Simulation summary

compound & symmetry & system & functional & remark & formation energy [eV/atom] & experimental value \\
\hline
Ti₅Ru₆Al & Immm, orthorhombic & - & HSE06 & doubtful: it includes the strain energy of another functional's geometry & -1.04 & - \\
Sc₂AgAuAl₂ & P3, trigonal & - & rMS-RPBEl & doubtful: it includes the strain energy of another functional's geometry & -0.65 & - \\
Fe₃Pt₂Ni & C2/m, monoclinic & - & HSE06 & doubtful: it includes the strain energy of another functional's geometry & -0.37 & - \\
InAlS₃ & Cmc2₁, orthorhombic & two-dimensional structure, 1 monolayer & TM & doubtful: it includes the strain energy of another functional's geometry & -0.88 & - \\
Zr6NO2 & Pnnm & - & vdW-DF2 & doubtful: it includes the strain energy of another functional's geometry & -1.66 & - \\
dinickel silicide & P6̄2m, hexagonal & - & r2SCAN & - & -0.53 & Ni2Si (Pnma): formation enthalpy = -141 kJ/mol, or -0.486 eV/atom (thermochemical value of Oelsen and Samson-Himmelstjerna) \\
AuAgIn & I4mm & - & HSE06 & doubtful: it includes the strain energy of another functional's geometry & -0.13 & - \\
SbGaS₂Te & Cc, monoclinic & - & HSE06 & doubtful: it includes the strain energy of another functional's geometry & -0.39 & - \\
Al₄GaP₂As₃ & Cm, monoclinic & - & PET-OMAD-S+D3(BJ) (machine-learned potential) & - & -0.39 & - \\
PbGe₃Si₄C₄Sn₄ & C2, monoclinic & - & PBEsol & doubtful: it relaxed to a cell whose proportions differ from the given one's by over 8% & 0.43 & - \\
Ag6AsPO6 & R3 & - & r2SCAN & - & -0.82 & - \\
Sb₃Te₂ & R3̄m, rhombohedral & - & HSE06 & doubtful: it includes the strain energy of another functional's geometry & -0.02 & - \\
InAu₂Sb & R3̄m, rhombohedral & - & HSE06 & doubtful: it includes the strain energy of another functional's geometry & -0.05 & - \\
BaAu₂ & I4₁/amd, tetragonal & - & r2SCAN+SOC & doubtful: it includes the strain energy of another functional's geometry & -0.79 & - \\
Sc₂PtPd & Fm3̄m, cubic & - & PBEsol & - & -1.07 & - \\
InAlSe₂ & P1̄, triclinic & - & WC & doubtful: it includes the strain energy of another functional's geometry & -0.68 & - \\